{"formula": "Ca2PtIn", "sg": "No. 225", "xc": "r²SCAN", "volume [Å³/atom]": 23.9}
{"formula": "BaCdTl", "sg": "No. 194", "xc": "r²SCAN", "volume [Å³/atom]": 33.6}
{"formula": "Ba2HgWO6", "sg": "R-3", "xc": "HSEsol", "volume [Å³/atom]": 14.6}
{"formula": "SOBr2", "sg": "No. 29", "xc": "r²SCAN+D4", "volume [Å³/atom]": 27.3}
{"formula": "AgAsSe2", "sg": "R3m", "xc": "r²SCAN+rVV10", "volume [Å³/atom]": 23.2, "experiment": "AgAsSe2 (R-3m): volume 22.54 Å³/atom (diffraction)"}
{"formula": "MnSc2O4", "sg": "No. 227", "xc": "r²SCAN+U", "volume [Å³/atom]": 12.3}
{"formula": "KLu3Au2O6", "sg": "R-3m", "xc": "PBE", "volume [Å³/atom]": 15.9}
{"formula": "chalcopyrite ZnSiN2", "xc": "r²SCAN+rVV10", "volume [Å³/atom]": 10.2}
{"formula": "BaTl2Pb", "sg": "No. 123", "case": "without spin polarization", "xc": "r²SCAN+rVV10", "volume [Å³/atom]": 32.1}
{"formula": "KZn2(BO3)Cl2", "sg": "No. 155", "xc": "HSE06", "volume [Å³/atom]": 21.1}
{"formula": "TiNiGa", "sg": "No. 194", "xc": "r²SCAN", "volume [Å³/atom]": 13.6, "experiment": "TiNiGa (P-62m): volume 14.08 Å³/atom (diffraction)"}
{"formula": "YMn6Sn4Ge2", "sg": "No. 191", "xc": "r²SCAN", "volume [Å³/atom]": 18.3}
{"formula": "PbF2", "sg": "P63/mmc", "xc": "PBE", "volume [Å³/atom]": 15.8, "experiment": "PbF2 (Fm-3m): volume 18.02 Å³/atom (diffraction)"}
{"formula": "HfGeTe4", "sg": "No. 36", "xc": "PBE", "volume [Å³/atom]": 32.0, "experiment": "volume 29.03 Å³/atom (290 K, diffraction)"}
{"formula": "RbZr3I6", "sg": "No. 2", "xc": "r²SCAN+D3", "volume [Å³/atom]": 35.0}
{"formula": "KFe2S2", "sg": "No. 139", "xc": "LDA", "volume [Å³/atom]": 15.8}
{"formula": "NaZnScF6", "sg": "No. 146", "xc": "r²SCAN", "volume [Å³/atom]": 13.5}
{"formula": "Hf5Si3", "sg": "No. 193", "xc": "PBE", "volume [Å³/atom]": 18.6}
{"formula": "CaBe(CO3)F2", "sg": "No. 28", "xc": "r²SCAN", "volume [Å³/atom]": 12.7}
{"formula": "AlSiCN", "sg": "No. 156", "xc": "HSE06", "volume [Å³/atom]": 10.3}
{"formula": "La4Cu3Sb5As3", "sg": "Pmm2", "xc": "r²SCAN+rVV10", "volume [Å³/atom]": 24.4}
{"formula": "SrTi2O2F4", "sg": "No. 139", "xc": "r²SCAN", "volume [Å³/atom]": 12.5}
{"formula": "Hf2MoHg", "sg": "No. 225", "case": "without spin polarization", "xc": "r²SCAN", "volume [Å³/atom]": 19.4}
{"formula": "LuBiWO6", "sg": "No. 2", "xc": "HSE06", "volume [Å³/atom]": 13.3}
{"formula": "MgZnHf2N4", "sg": "No. 6", "xc": "r²SCAN", "volume [Å³/atom]": 12.2}
{"formula": "Ac4BiO4Br", "sg": "No. 12", "xc": "r²SCANh", "volume [Å³/atom]": 24.9}
{"formula": "WNiB2", "sg": "No. 62", "xc": "PBE", "volume [Å³/atom]": 9.3}
{"formula": "Cs2NaInBr6", "sg": "Fm-3m", "xc": "r²SCAN", "volume [Å³/atom]": 34.9}
{"formula": "Li2NiH4", "sg": "No. 139", "xc": "r²SCAN", "volume [Å³/atom]": 7.4}
{"formula": "LiFe5O8", "sg": "No. 166", "xc": "HSE06", "volume [Å³/atom]": 10.3, "experiment": "LiFe5O8 (P4332): volume 10.32 Å³/atom (diffraction)"}
{"formula": "Ba3Nb2Mo2O13", "sg": "No. 139", "xc": "r²SCAN", "volume [Å³/atom]": 13.9}
{"formula": "Ti3WC4", "sg": "Pm-3m", "xc": "r²SCAN", "volume [Å³/atom]": 10.1}